{"formula": "C14H14Cl2N2O4Pt", "sg": "#15", "case": "pressure: 3 GPa", "xc": "HSE06+D3", "average volume per atom [Å³ per atom]": 9.4, "measured": "C14H14Cl2N2O4Pt (C2/c) at ambient pressure: volume = 10.99 Å³/atom (150 K, diffraction)"}
{"formula": "GaN6Sc4Y", "sg": "#10", "case": "uniaxially strained by +1.5% along [100]", "xc": "SevenNet-l3i5 (machine-learned potential)", "average volume per atom [Å³ per atom]": 11.9}
{"formula": "Ca2GeIn6Si", "sg": "#38", "xc": "DFT-LDA", "average volume per atom [Å³ per atom]": 25.2}
{"formula": "Al2AsGa2N3", "sg": "#156", "case": "uniaxially strained by -3.6% along [0001]", "xc": "GGA-PBEsol", "average volume per atom [Å³ per atom]": 13.2}
{"formula": "CuFeNb3", "sg": "#69", "xc": "PET-OMat-S (machine-learned potential)", "average volume per atom [Å³ per atom]": 16.2}
{"formula": "Al2GaZr", "sg": "#139", "xc": "PET-OMAD-S (machine-learned potential)", "average volume per atom [Å³ per atom]": 17.2}
{"formula": "AsB2Ga2N3", "sg": "#156", "xc": "r²SCAN+rVV10", "average volume per atom [Å³ per atom]": 12.7}
{"formula": "1T-MoS2", "case": "pressure: 2 GPa", "xc": "rev-vdW-DF2", "average volume per atom [Å³ per atom]": 16.9, "measured": "MoS2 (R3m) at ambient pressure: volume = 17.68 Å³/atom (diffraction)"}
{"formula": "BGaZr2", "sg": "#166", "case": "+1% (11-20) biaxial strain", "xc": "HSE", "average volume per atom [Å³ per atom]": 17.9}
{"formula": "spinel CuInS4Sn", "sg": "#74", "xc": "MACE-MPA-0 (machine-learned potential)", "average volume per atom [Å³ per atom]": 21.3}
{"formula": "C16H4Br4N4", "sg": "#2", "xc": "r²SCAN+D3(BJ)-ATM", "average volume per atom [Å³ per atom]": 13.6}
{"formula": "RuCo2NiSi2", "sg": "P3m1", "xc": "HSE", "remark": "doubtful", "average volume per atom [Å³ per atom]": 11.4}
{"formula": "Ni4S4Zr", "sg": "#121", "xc": "HSE12", "average volume per atom [Å³ per atom]": 16.5}
{"formula": "Ca2O10Sb2U", "sg": "#12", "xc": "HSE", "average volume per atom [Å³ per atom]": 14.3}
{"formula": "AlAs3In3N", "sg": "#156", "case": "-1.2% (0001) biaxial strain", "xc": "PET-OMat-S (machine-learned potential)", "average volume per atom [Å³ per atom]": 24.0}
{"formula": "Co3IrMo4Rh8", "sg": "#8", "xc": "MACE-MPA-0 (machine-learned potential)", "average volume per atom [Å³ per atom]": 13.8}